Formula & Symmetry & Case & Method & Remark & Result & observed \\
\hline
ordered GaSe0.5S0.5 & - & two-dimensional (2D) nanosheet, +1% uniaxial strain along a shortest lattice vector & PET-OMat-S (machine-learned potential) & - & energy relative to the unstrained structure 0.561 meV atom⁻¹; uniaxial stress as force per unit width (positive for tension) 0.622 N/m & - \\
B4 Hf1 Nb1 & P6/mmm & - & PET-OMAD-S (machine-learned potential) & - & VRH shear modulus G 197.0 GPa; Young's modulus E in the Hill approximation 464.5 GPa; C11 538.0 GPa; C12 70.41 GPa; C13 158.9 GPa; C33 336.9 GPa & Nb0.5Hf0.5B2 (alloy, P6/mmm): Young's modulus = 586 GPa (97.4% dense, micro-indentation at 3 N) \\
N8 Si5 Ti1 & I-4 & - & PBE & doubtful & directionally averaged hole effective mass (harmonic mean) 1.606 mₑ & - \\
copper gallium sulfide & P63/mmc & - & MS2 & - & computed lowest direct bandgap 0.879 eV & CuGaS2 (chalcopyrite, I-42d): band gap = 2.43 eV \\
Al1 B1 N1 P1 & P3m1 & +2% biaxial strain in the (0001) plane & LDA & without LO-TO splitting & highest phonon wavenumber at q = 0 (without LO–TO splitting) 855 cm^-1 & - \\
Mn1 Ni1 Se2 & P-3m1 & - & MACE-MPA-0 (machine-learned potential) & - & E_form -0.31 eV per atom & - \\
Al1 Bi1 O6 Pb2 & P4/mmm & - & MACE-MPA-0 (machine-learned potential) & without LO-TO splitting & highest phonon wavenumber at q = 0 (without LO–TO splitting) 698 cm^-1 & - \\
Cd1 Pb1 S2 & P-4m2 & - & PBE & - & E_form -0.46 eV per atom & - \\
Hg1 K1 Sb1 & P63/mmc & - & PET-MAD-S 1.6+D3(BJ) (machine-learned potential) & - & C44 12.83 GPa; Voigt-Reuss-Hill Poisson ratio ν_VRH 0.221; isotropic aggregate VP 2.870 km/s; vt (polycrystal) 1.717 km/s; Debye temperature derived from elastic moduli 176.3 K & - \\
SiSn & Fm-3m & - & PBEsol & - & D(EF) 0.544 states/eV per atom; Fermi-surface average of vF 12.83 10⁵ m/s & - \\
InSbSeTe2 & R3m & -3% biaxial strain in the (0001) plane & PBE+D3(BJ) & - & lattice strain Δd/d0 of the (0001) planes 3.284 % & - \\
Al3 Cr1 O6 & R3 & - & PBE+U & - & max. atomic spin moment ms 2.930 μ_B & - \\
Ge1 Pb4 Se3 Te2 & Cm & - & PBE & - & directionally averaged hole effective mass (harmonic mean) 0.211 mₑ; VRH shear modulus G 10.54 GPa; Young's modulus E in the Hill approximation 28.44 GPa; Voigt-Reuss-Hill Poisson ratio ν_VRH 0.349; isotropic aggregate VP 2.478 km/s & - \\
Sc2In2AlN5 & R3m & +2.4% biaxial strain in the (0001) plane & LDA & - & volume 11.3 A^3/atom & - \\
Ag1 I2 Na1 O6 & Pc & - & PBEsol & - & conduction-band effective mass 0.79 mₑ & - \\
CuAl2-type chromium diantimonide & - & spins alternating (001) planes & PBE & - & net spin moment 0.01 μB per atom & CrSb2 (I4/mcm): saturation moment per atom = 0.4 μB (saturation moment) \\